GGA-PBE run on trigonal CoAg2Al (P3m1), spin polarization neglected finished: density of states within about 0.4 eV of the Fermi level = 0.761 states/eV per atom, energy relative to the ferromagnetic start = 67.61 meV per Co atom
PBE+rVV10L run on L12 Pt3Ga finished: formation energy = -0.4 eV per atom [experimental value: formation enthalpy = -165 kJ/mol (powder, direct synthesis calorimetry at 1373 K)]
GGA-PBEsol run on rhombohedral Pb2Si3CGe4 (R3m), 4.5 GPa finished: theoretical band gap = 0.0 eV
GGA-PBEsol run on orthorhombic NbMoO5 (Amm2), (001) biaxial strain, ε = +2.4% finished: net magnetic moment = 0.1 μB per atom
r²SCAN run on SnBiSbSe4 (R3m), +1% uniaxial strain along [0001] finished: theoretical band gap = 0.0 eV
GGA-PBEsol run on Hf3TiN4 (Pm-3m), -1% biaxial strain in the (111) plane finished: theoretical band gap = 0.0 eV
mBJ run on ilmenite-type zinc metatitanate (R-3) finished: theoretical band gap = 3.9 eV [experimental value: band gap = 3.06 eV]
PET-OMat-S (machine-learned potential) run on MnFe2 (Fmmm), +0.8% biaxial strain in the (010) plane finished: energy relative to the unstrained cell = 1.416 meV/atom, mean in-plane stress, positive in tension = 2.428 GPa
PBE+U run on hexagonal ScCr3ZnO8 (P6_3mc) finished: lattice constant a = 5.925 Å, lattice constant c = 9.590 Å
optB88-vdW run on monoclinic GeHf5N8 (Pm) finished: formation energy = -1.6 eV per atom
GGA-PBE run on tetragonal Pb2BiNbO6 (P4/mmm), lattice parameters set to Ba2BiNbO6 values finished: mean distance to the nearest neighbour = 2.274 Å, mean distance from the Pb site to its 12 nearest neighbours = 3.067 Å
GGA-PBEsol run on orthorhombic NbV2Si6 (C222), 6 GPa finished: density of states within about 0.2 eV of the Fermi level = 0.481 states/eV per atom
r²SCAN run on hexagonal Sc2AlBi3 (P-6m2) (remark: doubtful: it includes the strain energy of another functional's geometry) finished: formation energy = -0.4 eV per atom
WC run on hexagonal zinc selenide, (0001) in-plane biaxial strain of +3%, no out-of-plane cell relaxation finished: theoretical smallest direct gap = 0.819 eV [experimental value: ZnSe (P63mc): band gap = 2.87 eV (at 15 K, by transmission spectroscopy, on a single crystal)]
PW91 run on orthorhombic Sc4Ru2InAl (Pmmm) finished: theoretical band gap = 0.0 eV
HSE06 run on Ti2S3Se (P3m1), on the lattice of Hf2S3Se finished: theoretical smallest direct gap = 0.665 eV
PBE0@PBE run on AlGa3As4 (Pm) finished: theoretical band gap = 2.2 eV [experimental value: Ga0.75Al0.25As (alloy, F-43m): band gap = 1.81 eV (film, 300 K, direct, reflectivity)]
PBE+D4 run on wurtzite AlAs (P63mc), on the lattice of GaAs finished: bulk modulus = 74 GPa [experimental value: unstrained AlAs (zincblende, F-43m): bulk modulus = 77 GPa]
GGA-PBE run on tetragonal MgLaYO4 (I4mm) finished: formation energy = -3.1 eV per atom
LDA run on WZ indium phosphide finished: lowest optical phonon at the zone centre (negative if imaginary) = 50.49 cm⁻¹
r²SCAN run on orthorhombic K2Au3 (Immm), (001) biaxial strain, ε = +3.6% finished: density of states within about 0.2 eV of the Fermi level = 0.196 states/eV per atom, energy relative to the unstrained cell = 23.90 meV/atom, mean in-plane stress, positive in tension = 3.563 GPa
HSE06@PBE run on hexagonal Ge3Hf3N8 (P-6), (0001) in-plane biaxial strain of -3%, no out-of-plane cell relaxation finished: theoretical band gap = 2.7 eV
r2SCAN+rVV10 run on Ga2NP (P-3m1) finished: density = 5.934 g/cm³, mean distance to the nearest neighbour = 2.280 Å, lattice constant a = 3.099 Å, lattice constant c = 6.206 Å, mean distance from the Ga site to its 3 nearest neighbours = 2.181 Å
revTPSS run on orthorhombic Ti4CN3 (Cmmm) finished: density of states within about 0.2 eV of the Fermi level = 0.359 states/eV per atom